DFT results

1. trigonal ordered InAs₀.₂₅Sb₀.₇₅ (P3m1): DFT-PBEsol lowest ω_opt(Γ) (< 0 if imaginary) 27.10 cm⁻¹
2. C15 Cr₂Ta: SCAN+rVV10 average volume per atom 13 A^3/atom [experiment: Cr2Ta (P63/mmc): volume 14.11 Å³/atom (diffraction)]